First-principles data

crystal; space group; method; remark; result; measured
Cu₂Be₂O₅; P1; DFT-r2SCAN; -; "maximum atomic magnetic moment μ_max 0.62 μB; magnetisation μ_0M 0.00 T; ferromagnetic stabilization energy relative to the lowest competing magnetic order -69 meV per magnetic atom"; -
V₂Ru₃Sb; P-3m1; DFT-PBEsol; the magnetic order is undecided; "maximum atomic magnetic moment μ_max 0.38 μB; magnetisation μ_0M 0.14 T; magnitude of the spin polarisation P at the Fermi energy 35 %; ferromagnetic stabilization energy relative to the lowest competing magnetic order 2 meV per magnetic atom"; -
AgInO(AsO₄); Pnma; r2SCAN+rVV10; -; "maximum atomic magnetic moment μ_max 0.44 μB; magnetisation μ_0M 0.00 T; ferromagnetic stabilization energy relative to the lowest competing magnetic order -6 meV per magnetic atom"; -
Zn2Mn3O8; P4332; r2SCAN+U; -; "maximum atomic magnetic moment μ_max 2.55 μB; magnetisation μ_0M 0.77 T; ferromagnetic stabilization energy relative to the lowest competing magnetic order 2 meV per magnetic atom"; -
DyFeO₃; R3c; DFT-r2SCAN; 4f moments left out; "maximum atomic magnetic moment μ_max 3.76 μB; magnetisation μ_0M 0.00 T; ferromagnetic stabilization energy relative to the lowest competing magnetic order -284.1 meV per magnetic atom"; DyFeO3 (Pnma): saturation magnetisation 0.012793 T (weak ferromagnetism of canted antiferromagnet)
Y₂MnBBi; Cmce; r2SCAN+rVV10; -; "maximum atomic magnetic moment μ_max 3.68 μB; magnetisation μ_0M 0.19 T; magnitude of the spin polarisation P at the Fermi energy 18 %; ferromagnetic stabilization energy relative to the lowest competing magnetic order -112 meV per magnetic atom"; -
BaCoInO₄; I4/mcm; r2SCAN+U; the magnetic order is undecided; "maximum atomic magnetic moment μ_max 1.71 μB; magnetisation μ_0M 0.00 T; ferromagnetic stabilization energy relative to the lowest competing magnetic order 0.0 meV per magnetic atom"; -
RbMnP; I4/mmm; r2SCAN+rVV10; -; "maximum atomic magnetic moment μ_max 3.72 μB; magnetisation μ_0M 0.00 T; magnitude of the spin polarisation P at the Fermi energy 0.00 %; ferromagnetic stabilization energy relative to the lowest competing magnetic order -411.8 meV per magnetic atom"; RbMnP (P4/nmm): ordered moment 3.87 μB (powder, for Mn, 12.5 K, neutron diffraction)
FrFe₂Cl₇; C2/m; r2SCAN+U; -; "maximum atomic magnetic moment μ_max 4.05 μB; magnetisation μ_0M 0.00 T; ferromagnetic stabilization energy relative to the lowest competing magnetic order -1 meV per magnetic atom"; -
BaLaTiS₄; P4/nmm; DFT-HSE06; -; "maximum atomic magnetic moment μ_max 0.75 μB; magnetisation μ_0M 0.00 T; ferromagnetic stabilization energy relative to the lowest competing magnetic order -20 meV per magnetic atom"; -
MnAl₂O₄; Pnma; r2SCAN+U; -; "maximum atomic magnetic moment μ_max 4.20 μB; magnetisation μ_0M 0.00 T; ferromagnetic stabilization energy relative to the lowest competing magnetic order -14.7 meV per magnetic atom"; MnAl2O4 (spinel, Fd-3m): ordered moment 3.7 μB (for Mn, neutron diffraction)
CoTiW2S6; Cmcm; r2SCAN+rVV10; -; "maximum atomic magnetic moment μ_max 2.20 μB; magnetisation μ_0M 0.00 T; magnitude of the spin polarisation P at the Fermi energy 0.00 %; ferromagnetic stabilization energy relative to the lowest competing magnetic order -12.6 meV per magnetic atom"; -
Mn₂Zn₂C; P-3m1; DFT-r2SCAN; -; "maximum atomic magnetic moment μ_max 2.52 μB; magnetisation μ_0M 1.00 T; magnitude of the spin polarisation P at the Fermi energy 27 %; ferromagnetic stabilization energy relative to the lowest competing magnetic order 6 meV per magnetic atom"; -
FeF₄; I4₁/amd; DFT-r2SCAN; -; "maximum atomic magnetic moment μ_max 4.01 μB; magnetisation μ_0M 0.00 T; ferromagnetic stabilization energy relative to the lowest competing magnetic order -117 meV per magnetic atom"; -
NaCu₃Mg₂Ru₂O₁₂; Pn-3; r2SCANh; -; "maximum atomic magnetic moment μ_max 1.47 μB; magnetisation μ_0M 0.00 T; ferromagnetic stabilization energy relative to the lowest competing magnetic order -38 meV per magnetic atom"; -
WMoFe2; R3m; DFT-PBEsol; the magnetic order is undecided; "maximum atomic magnetic moment μ_max 1.42 μB; magnetisation μ_0M 0.00 T; magnitude of the spin polarisation P at the Fermi energy 0.00 %; ferromagnetic stabilization energy relative to the lowest competing magnetic order -7 meV per magnetic atom"; -
Sc₃TiPd₄Sb₄; P-43m; r2SCAN+rVV10; the magnetic order is undecided; "maximum atomic magnetic moment μ_max 0.75 μB; magnetisation μ_0M 0.00 T; magnitude of the spin polarisation P at the Fermi energy 0.00 %; ferromagnetic stabilization energy relative to the lowest competing magnetic order -2 meV per magnetic atom"; -
K₃Sr₅Nb₄V₄O₂₄; C2; DFT-r2SCAN; -; "maximum atomic magnetic moment μ_max 0.90 μB; magnetisation μ_0M 0.12 T; magnitude of the spin polarisation P at the Fermi energy 100 %; ferromagnetic stabilization energy relative to the lowest competing magnetic order 6 meV per magnetic atom"; -
TlMg₂OsO₆; R-3; DFT-HSE06; -; "maximum atomic magnetic moment μ_max 1.38 μB; magnetisation μ_0M 0.00 T; ferromagnetic stabilization energy relative to the lowest competing magnetic order -42 meV per magnetic atom"; -
HfTiF₇; Amm2; r2SCAN+U; -; "maximum atomic magnetic moment μ_max 0.74 μB; magnetisation μ_0M 0.00 T; ferromagnetic stabilization energy relative to the lowest competing magnetic order -10.4 meV per magnetic atom"; -
Ag2TiNbS4; Pmmn; r2SCAN+rVV10; -; "maximum atomic magnetic moment μ_max 0.35 μB; magnetisation μ_0M 0.00 T; ferromagnetic stabilization energy relative to the lowest competing magnetic order -25 meV per magnetic atom"; -
Fe₃Cu₅; P2₁/m; DFT-r2SCAN; -; "maximum atomic magnetic moment μ_max 2.85 μB; magnetisation μ_0M 1.01 T; magnitude of the spin polarisation P at the Fermi energy 41 %; ferromagnetic stabilization energy relative to the lowest competing magnetic order 32 meV per magnetic atom"; -
CoRhZrTe₆; P2₁/m; r2SCAN+rVV10; the magnetic order is undecided; "maximum atomic magnetic moment μ_max 0.82 μB; magnetisation μ_0M 0.02 T; magnitude of the spin polarisation P at the Fermi energy 39 %; ferromagnetic stabilization energy relative to the lowest competing magnetic order 0.0 meV per magnetic atom"; -
BiZn₂Mn₂AlTe₄; R3m; r2SCAN+rVV10; -; "maximum atomic magnetic moment μ_max 4.33 μB; magnetisation μ_0M 0.00 T; ferromagnetic stabilization energy relative to the lowest competing magnetic order -90 meV per magnetic atom"; -
Bi₂FeTe₅; P-1; r2SCAN+rVV10; -; "maximum atomic magnetic moment μ_max 2.74 μB; magnetisation μ_0M 0.01 T; magnitude of the spin polarisation P at the Fermi energy 16 %; ferromagnetic stabilization energy relative to the lowest competing magnetic order -44 meV per magnetic atom"; -
MoCo₃Ni₃; P6₃/m; DFT-r2SCAN; -; "maximum atomic magnetic moment μ_max 1.97 μB; magnetisation μ_0M 0.00 T; magnitude of the spin polarisation P at the Fermi energy 0.00 %; ferromagnetic stabilization energy relative to the lowest competing magnetic order -6 meV per magnetic atom"; -
Mg2ZrAu; P42/mmc; DFT-r2SCAN; the magnetic order is undecided; "maximum atomic magnetic moment μ_max 0.05 μB; magnetisation μ_0M 0.01 T; magnitude of the spin polarisation P at the Fermi energy 6 %; ferromagnetic stabilization energy relative to the lowest competing magnetic order 0.0 meV per magnetic atom"; -
Ga2NbO5; P-1; DFT-r2SCAN; the magnetic order is undecided; "maximum atomic magnetic moment μ_max 0.05 μB; magnetisation μ_0M 0.01 T; magnitude of the spin polarisation P at the Fermi energy 10 %; ferromagnetic stabilization energy relative to the lowest competing magnetic order 1 meV per magnetic atom"; -
CrNiC; C2/m; DFT-r2SCAN; -; "maximum atomic magnetic moment μ_max 1.64 μB; magnetisation μ_0M 0.00 T; magnitude of the spin polarisation P at the Fermi energy 0.00 %; ferromagnetic stabilization energy relative to the lowest competing magnetic order -41 meV per magnetic atom"; -
MnF₂; Fd-3m; r2SCAN+U; -; "maximum atomic magnetic moment μ_max 4.08 μB; magnetisation μ_0M 0.00 T; ferromagnetic stabilization energy relative to the lowest competing magnetic order -29.6 meV per magnetic atom"; MnF2 (rutile, P42/mnm): ordered moment 5 μB (for Mn)
CuCoF₃; P2₁/c; r2SCAN+U; the magnetic order is undecided; "maximum atomic magnetic moment μ_max 2.63 μB; magnetisation μ_0M 0.00 T; magnitude of the spin polarisation P at the Fermi energy 0.00 %; ferromagnetic stabilization energy relative to the lowest competing magnetic order -12 meV per magnetic atom"; -
MnCrO3; P-1; r2SCAN+U; the magnetic order is undecided; "maximum atomic magnetic moment μ_max 3.31 μB; magnetisation μ_0M 0.00 T"; -